mBEEF predicts that ordered PtGe0.5Si0.5 (Cm) (remark: doubtful) has a ⟨v_F⟩ of 10.91 10⁵ m/s. LDA gives AsSeCl (P3m1) (remark: without LO-TO splitting) a highest-frequency Γ mode without LO–TO splitting of 281 cm-1. r2SCAN gives MgHg5Se2Te4 (Cm) (at p = 2 GPa) a lattice parameter a of 14.82 Å, a b-axis length of 4.491 Å, a lattice parameter c of 12.58 Å, a density ρ of 7.420 g/cm³, an average distance from each atom to its closest neighbor of 2.694 Å and a Mg-site bond length averaged over the 4 nearest neighbours of 2.682 Å. SCAN gives the Zr-Ag-Al compound ZrAgAl2 (P4/mmm) (remark: doubtful: it includes the strain energy of another functional's geometry) a ΔE_f of -0.45 eV per atom. r²SCAN+D3(BJ) predicts that Li2GeO3 (P212121) has a volume per atom of 10.8 Å^3/atom. In experiments on Li2GeO3 (Cmc21), the volume is 10.66 Å³/atom (diffraction). PET-MAD-S 1.6 (machine-learned potential) predicts that La3O4I (P4/mmm) has a bulk modulus B of 65 GPa. TASK predicts that the Fe-Co-Mn compound FeCo4Mn (P3m1) has a density of states within about 0.2 eV of the Fermi energy of 0.986 states/eV per atom, a spin polarization P close to the Fermi level of -75.31 % and a largest on-site spin moment of 3.673 Bohr magnetons. M08-SO predicts that yttrium oxybromide (R-3m) has a calculated VBM–CBM gap of 6.63 eV. PBEsol gives Ti2FeIr2PtAl2 (P-4m2) a volume per atom of 13.7 Å^3/atom. HSE06 predicts that Ga2Al5P4Sb3 (R3m) (+4.5% biaxial strain in the (11-20) plane, other dimensions held) has an E(ε) − E(0) of 48.57 meV per atom and a ⟨σ_∥⟩ (tension positive) of 6.574 GPa. TPSSh predicts that potassium cadmium arsenide (KCdAs) (P4/nmm) has a calculated VBM–CBM gap of 0.90 eV. HSEsol gives Mg2Y2Au2AgZn (P-4m2) a density of states within about 0.2 eV of the Fermi energy of 0.492 states/eV per atom.